According to GGA-PBEsol, intermetallic TaCu (space group P63/mmc, hexagonal) (remark: doubtful) has a DOS within ~0.2 eV of EF of 0.450 states/eV per atom and an avg. Fermi velocity vF of 3.448 10⁵ m/s. At the GGA-PBE level, CdHg3S3Te (space group Pmm2) shows a DOS within ~0.2 eV of EF of 0.366 states/eV per atom. At the MS2 level, intermetallic RuNiAl2 (space group Fm-3m, cubic) shows a DOS within ~0.2 eV of EF of 0.379 states/eV per atom and an avg. Fermi velocity vF of 4.121 10⁵ m/s. According to GGA-PBEsol, ordered CoGe0.4Si0.6 (space group P4/mmm, tetragonal) (+1.5% biaxial strain in the (001) plane) has a DOS within ~0.2 eV of EF of 0.738 states/eV per atom, a spin polarization around the Fermi energy of -30.43 %, a maximum local spin moment of 0.568 μB, an E_strained − E_unstrained of 3.513 meV atom⁻¹ and a mean in-plane stress σ∥ (positive = tensile) of 2.780 GPa. According to WC, tetragonal tungsten disilicide (-1.5% biaxial strain in the (100) plane) has a DOS within ~0.2 eV of EF of 0.085 states/eV per atom. At the RPBE level, diniobium carbide (space group P-3m1, trigonal) shows a DOS within ~0.2 eV of EF of 0.462 states/eV per atom and an avg. Fermi velocity vF of 3.023 10⁵ m/s. According to GGA-PBE, MnZn (space group Pm-3m) has a DOS within ~0.2 eV of EF of 0.559 states/eV per atom, an avg. Fermi velocity vF of 3.140 10⁵ m/s, a spin polarization around the Fermi energy of -10.61 %, an elastic tensor component C11 of 94.71 GPa, an elastic tensor component C12 of 106.4 GPa and an elastic tensor component C44 of 105.6 GPa. At the SCAN level, PbGe2SnTe5 (space group P3m1, trigonal) (remark: doubtful) shows a DOS within ~0.2 eV of EF of 0.454 states/eV per atom. At the GGA-PBE level, tetragonal TaRu (started as P4/mmm) shows a DOS within ~0.2 eV of EF of 1.008 states/eV per atom and an avg. Fermi velocity vF of 4.797 10⁵ m/s. At the SCAN level, epsilon-tantalum nitride (space group P-62m, hexagonal) shows a DOS within ~0.2 eV of EF of 0.089 states/eV per atom. At the GGA-PBE level, Al4PN2Sb (space group P3m1, trigonal) shows a DOS within ~0.2 eV of EF of 0.207 states/eV per atom. According to r2SCAN+D3(BJ), WZrS2Te2 (space group P-6m2, hexagonal) (on the lattice of WReS2Te2) has a DOS within ~0.2 eV of EF of 0.602 states/eV per atom. According to r²SCAN, ZrRuN (space group Pmn21) has a DOS within ~0.2 eV of EF of 0.492 states/eV per atom. According to MS2, VNbO4 (space group P-4m2) has a DOS within ~0.2 eV of EF of 0.075 states/eV per atom, a spin polarization around the Fermi energy of 70.84 % and a maximum local spin moment of 1.760 μB. At the GGA-PBEsol level, KCd4La (space group F-43m) shows a DOS within ~0.2 eV of EF of 0.750 states/eV per atom. According to r²SCAN, intermetallic CoPdPt (space group P3m1, trigonal) has a DOS within ~0.2 eV of EF of 0.920 states/eV per atom, an avg. Fermi velocity vF of 4.071 10⁵ m/s, a spin polarization around the Fermi energy of -65.52 % and a maximum local spin moment of 2.191 μB. At the GGA-PBEsol level, Ti2CuZnSi4 (space group P-4m2) (+2.4% biaxial strain in the (110) plane) shows a DOS within ~0.2 eV of EF of 0.201 states/eV per atom, an E_strained − E_unstrained of 14.44 meV atom⁻¹ and a mean in-plane stress σ∥ (positive = tensile) of 6.868 GPa. Experiment gives CoSi2 (Fm-3m) a melting point of 1599 K. At the r²SCAN level, CaF2-type cobalt disilicide shows a DOS within ~0.2 eV of EF of 0.321 states/eV per atom, an avg. Fermi velocity vF of 7.872 10⁵ m/s and a temperature of fusion (T_fus) of 1910 K. At the LAK level, CrMnO4 (chromium manganese oxide) (space group Cmmm, orthorhombic) shows a DOS within ~0.2 eV of EF of 0.204 states/eV per atom, a spin polarization around the Fermi energy of -99.97 % and a maximum local spin moment of 2.666 μB. According to GGA-PBE, ordered Hf0.5Ti0.5Si2 (space group Amm2, orthorhombic) (+3% biaxial strain in the (001) plane, other dimensions held) has a DOS within ~0.2 eV of EF of 0.289 states/eV per atom, an E_strained − E_unstrained of 28.20 meV atom⁻¹ and a mean in-plane stress σ∥ (positive = tensile) of 9.216 GPa. At the revTPSS level, Au4In3Sn (space group Pmm2) (remark: doubtful: the k-mesh, or the interpolation on it, may be too coarse) shows a DOS within ~0.2 eV of EF of 0.316 states/eV per atom. At the LAK level, InGa2BAs4 (space group P3m1, trigonal) shows a DOS within ~0.2 eV of EF of 0.042 states/eV per atom. According to AM05, intermetallic TiWRu2 (space group P4/mmm, tetragonal) has a DOS within ~0.2 eV of EF of 0.712 states/eV per atom and an avg. Fermi velocity vF of 4.520 10⁵ m/s. At the GGA-PBE level, diplatinum silicide (space group P63/mmc, hexagonal) (on the lattice of Ni2Si) shows a DOS within ~0.2 eV of EF of 0.339 states/eV per atom.